1. 2H delafossite AgInO<sub>2</sub>: r2SCAN meta-GGA (remark: without LO-TO splitting) highest Γ-point phonon frequency 648 cm-1 [expt.: AgInO2 (3-layer polytype, R-3m): highest zone-centre phonon = 614 cm⁻¹ (powder, Raman)]
2. Pb<sub>2</sub>HgCrO<sub>6</sub> [P-1]: r2SCAN+rVV10 (remark: without LO-TO splitting) highest Γ-point phonon frequency 910 cm-1
3. Cu<sub>2</sub>MnF<sub>8</sub> [I-42m]: r2SCAN+U (remark: has imaginary modes; without LO-TO splitting) highest Γ-point phonon frequency 475 cm-1
4. AgTaP<sub>2</sub>O<sub>6</sub>(P<sub>2</sub>O<sub>7</sub>) [P2<sub>1</sub>2<sub>1</sub>2<sub>1</sub>]: r2SCAN meta-GGA (remark: without LO-TO splitting) highest Γ-point phonon frequency 1336 cm-1
5. Y2O2(SO4) [I-42m]: r2SCAN meta-GGA (remark: has imaginary modes; without LO-TO splitting) highest Γ-point phonon frequency 1189 cm-1
6. LaNiTeO₆ [C2]: r2SCAN+U (remark: without LO-TO splitting) highest Γ-point phonon frequency 722 cm-1
7. Ba<sub>4</sub>WN<sub>4</sub>Cl<sub>2</sub> [P2<sub>1</sub>/m]: r2SCAN+rVV10 (remark: without LO-TO splitting) highest Γ-point phonon frequency 912 cm-1
8. orthorhombic perovskite LaTmO<sub>3</sub>: r2SCAN meta-GGA (remark: without LO-TO splitting) highest Γ-point phonon frequency 636 cm-1
9. SbBO4 [I41/amd]: r2SCAN meta-GGA (remark: without LO-TO splitting) highest Γ-point phonon frequency 975 cm-1
10. Ca<sub>2</sub>TaWN<sub>5</sub> [Cmc2<sub>1</sub>]: r2SCAN meta-GGA (remark: without LO-TO splitting) highest Γ-point phonon frequency 937 cm-1
11. ErRu₂Ge₂ [I4/mmm]: r2SCAN meta-GGA (remark: without LO-TO splitting) highest Γ-point phonon frequency 297 cm-1
12. Ag<sub>3</sub>Sc<sub>3</sub>TiSe<sub>8</sub> [R-3m]: r2SCAN meta-GGA (remark: without LO-TO splitting) highest Γ-point phonon frequency 274 cm-1
13. Sr3EuRhO6 [R-3c]: r2SCAN meta-GGA (remark: without LO-TO splitting) highest Γ-point phonon frequency 565 cm-1
14. Ba3AgSbO6 [R-3c]: r2SCAN meta-GGA (remark: without LO-TO splitting) highest Γ-point phonon frequency 605 cm-1
15. C [Fd-3m]: r2SCAN meta-GGA (remark: without LO-TO splitting) highest Γ-point phonon frequency 1324 cm-1 [expt.: highest zone-centre phonon = 1332 cm⁻¹ (diamond, single crystal, T2g, Raman)]
16. MgNi<sub>2</sub>F<sub>6</sub> [P-31m]: r2SCAN+U (remark: without LO-TO splitting) highest Γ-point phonon frequency 492 cm-1
17. BiVO<sub>3</sub> [P2<sub>1</sub>/c]: r2SCAN+U (remark: without LO-TO splitting) highest Γ-point phonon frequency 624 cm-1
18. Mg3SiO4F2 [Pnma]: r2SCAN meta-GGA (remark: without LO-TO splitting) highest Γ-point phonon frequency 991 cm-1
19. orthorhombic In<sub>2</sub>Mo<sub>3</sub>O<sub>12</sub>: r2SCAN meta-GGA (remark: has imaginary modes; without LO-TO splitting) highest Γ-point phonon frequency 1008 cm-1
20. BiMo<sub>2</sub>O<sub>7</sub>(O<sub>3</sub>) [P2<sub>1</sub>/m]: r2SCAN+rVV10 (remark: has imaginary modes; without LO-TO splitting) highest Γ-point phonon frequency 1083 cm-1
21. Sr2FeCrAsO3 [P4/nmm]: r2SCAN meta-GGA (remark: without LO-TO splitting) highest Γ-point phonon frequency 661 cm-1
22. L10 MnGa [P4/mmm]: r2SCAN meta-GGA (remark: without LO-TO splitting) highest Γ-point phonon frequency 228 cm-1
23. Cs<sub>3</sub>B<sub>6</sub>H<sub>12</sub>Se<sub>4</sub>Br [P6<sub>3</sub>mc]: r2SCAN meta-GGA (remark: without LO-TO splitting) highest Γ-point phonon frequency 2548 cm-1
24. Ba<sub>2</sub>CrTiSe<sub>6</sub> [P-3m1]: r2SCAN+rVV10 (remark: without LO-TO splitting) highest Γ-point phonon frequency 275 cm-1